DFT results

At the HSE level, Ba2NiSbO6 [Fm-3m] shows a theoretical gap of one spin of 3.16 eV. At the r2SCAN+rVV10 level, BiCu2Se3 [C2/m] shows a theoretical band gap of 0.0 eV. At the r²SCAN level, PtGa2Al6 [Immm] shows a volume of 18 Å³/atom. According to r2SCAN+rVV10, Cs4PaSe4 [I-42m] has an energy above hull of 87 meV/atom, a cohesive energy of 3.74 eV/atom, a density of 4.51 g/cm³ and a formation energy with spin-orbit coupling of -1.436 eV/atom. According to r2SCAN+U+rVV10, MoC4O4F6 [P-1] has a volume of 13 Å³/atom. In experiments on MoC4O4F6 (P-1), the volume is 13.44 Å³/atom (173 K, diffraction). According to r²SCAN, AgMg3Se4 [Pm-3m] has a nearest neighbours (Ag–Se) of 2.74 Å and a nearest neighbours (Mg–Se) of 2.74 Å. At the r²SCAN level, AlB2-type NbB2 [P6/mmm] (remark: metallic, and in good metals electrons carry most of the heat) shows an electronic thermal conductivity by Wiedemann Franz at 300 K of 74 W/(m K), a bulk over shear modulus of 1.41, a longitudinal sound speed of 9.16 km/s, a transverse sound speed of 5.53 km/s, a mean sound speed of 6.11 km/s, a Debye temperature of 868 K and a minimum lattice thermal conductivity of 2.6 W/(m K). In experiments on it, the Debye temperature is 720 K (300 K). According to r²SCAN, SrRh6Ga12 [R-3m] has a mean Bader basin volume (Sr) of 20.4 Å³, a mean Bader basin volume (Rh) of 19.5 Å³ and a mean Bader basin volume (Ga) of 15.2 Å³. According to r²SCAN, TaRh3Zn2 [Cmmm] has an absorption of a small sphere in water (400 to 700 nm) of 9.6 μm²/μm³ and an absorption of a small sphere in water (700 to 1350 nm) of 5.0 μm²/μm³. According to HSE, Cd3MnS4 [P-43m] has a theoretical least direct gap of 2.34 eV. According to r2SCAN+rVV10, CsGdS4 [P4/nbm] has a mean Bader basin volume (Cs) of 36.9 Å³, a mean Bader basin volume (Gd) of 16.2 Å³ and a mean Bader basin volume (S) of 25.0 Å³. According to r²SCAN, Ti12AuSn3 [Pmmm] has a net spin moment (with spin-orbit coupling) of 3.35 μB per formula unit. At the r²SCAN level, Tl2BaCr2O8 [R-3m] shows an electron density of states mass of 16 m_e, an effective density of conduction states at 300 K of 1.6e+21 per cm³, a distance to the next conduction band of 0.00 eV, a hole mass of 1.6 m_e, a hole density of states mass of 3.2 m_e and an effective density of valence states at 300 K of 1.4e+20 per cm³. At the r²SCAN level, Sr2Pt4AgGa3 [P-4m2] shows a width of hyperbolic range of 0.00 eV and a mean interband ε2 from 800 to 2500 nm of 45. According to r²SCAN, K3Si(NO3)F6 [P63/mmc] has a gap slope with pressure of 18.2 meV/GPa, a theoretical gap slope with log volume of -0.47 eV, a theoretical least direct gap slope with log volume of -0.47 eV and a hydrostatic bulk modulus of 25.9 GPa. According to r²SCAN, Mg7Al10 [R-3m] has a mean Bader basin volume (Mg) of 8.7 Å³ and a mean Bader basin volume (Al) of 28.1 Å³. According to r²SCAN, ZrSn3F10 [Cmcm] has an electron mass (along c) of 1.1 m_e, an electron mass (along a) of 1.6 m_e and an electron mass (along b) of 3.7 m_e. According to r²SCAN, Y4IrAg [F-43m] has a nearest neighbours (Y–Ir) of 2.79 Å, a nearest neighbours (Ag–Ag) of 3.08 Å and a nearest neighbours (Y–Ag) of 3.25 Å. At the r²SCAN level, Sc8Ru2Sn [Imm2] shows an electrons per atom (filled shells, Sc 3d) of 1.8, a band centre from the Fermi level (filled shells, Sc 3d) of -1.54 eV, an electrons per atom (filled shells, Ru 4d) of 7.5, a band centre from the Fermi level (filled shells, Ru 4d) of -2.17 eV, an electrons per atom (filled shells, Sn 5s) of 1.4 and a band centre from the Fermi level (filled shells, Sn 5s) of -8.25 eV. At the r²SCAN level, La6CmO12 [R-3] shows an electron mass (in the ab plane) of 3.0 m_e and an electron mass (along c) of 4.4 m_e. At the r2SCAN+U+rVV10 level, C14H26MnO20S2 [P-1] shows an electron density of states mass of 4.3 m_e, an effective density of conduction states at 300 K of 2.2e+20 per cm³, a distance to the next conduction band of its spin of 0.64 eV, a distance to the conduction bottom of the other spin of 0.00 eV, a hole density of states mass of 14 m_e and an effective density of valence states at 300 K of 1.2e+21 per cm³. At the r²SCAN level, ScRu3B4 [Cmcm] shows an elastic constant (C44) of 142 GPa, an elastic constant (C55) of 138 GPa and an elastic constant (C66) of 204 GPa. At the r²SCAN level, ordered ZrTiSb0.5As0.5 [I4mm] shows an interband ε2 (0.5 eV) of 47, an interband ε2 (0.75 eV) of 33, an interband ε2 (1 eV) of 30, an interband ε2 (1.25 eV) of 29, an interband ε2 (1.5 eV) of 24 and an interband ε2 (2 eV) of 19. At the r2SCAN+rVV10 level, La2AuAlTe5 [Cmc21] shows a distance to the next valence band of 0.19 eV. At the r²SCAN level, Zr2V6Sb9 [P4/nmm] shows a sizes of spin moments (with spin-orbit coupling, V) of 1.74 μB. At the r²SCAN level, ZrRhAu2 [I4/mmm] shows a mean Bader basin volume (Zr) of 12.6 Å³, a mean Bader basin volume (Rh) of 17.7 Å³ and a mean Bader basin volume (Au) of 18.8 Å³. According to r2SCAN + spin-orbit coupling, Mo3Cr3C [Fd-3m] has a spin magnetisation of 0.12 T. According to r²SCAN, Ag2Hf(PO4)2 [P-3] has an energy of formation of -2.3 eV/atom. At the r²SCAN level, Sr2MnUS5 [Cmc21] shows an energy above hull of 25 meV/atom, a cohesive energy of 4.95 eV/atom, a density of 4.74 g/cm³ and a formation energy with spin-orbit coupling of -1.947 eV/atom. According to r²SCAN, Sc2Ni6Al [P-3m1] has a width of hyperbolic range of 0.00 eV and a mean interband ε2 from 800 to 2500 nm of 42. According to r²SCAN, ErNi9In2 [P4/mbm] has a mean Bader charge (Er) of 1.66 e, a mean Bader charge (Ni) of -0.28 e and a mean Bader charge (In) of 0.41 e. At the r2SCAN+U level, double perovskite Ba2MnReO6 shows a unscreened plasma energy of free electrons of 1.76 eV, a lowest plasmon of 0.95 eV, a width of clear window above plasmon of 2.27 eV, a sunlight absorbed by an opaque piece of 80 %, a daylight through a 10 nm film of 92 % and a mean interband ε2 from 800 to 2500 nm of 0.21.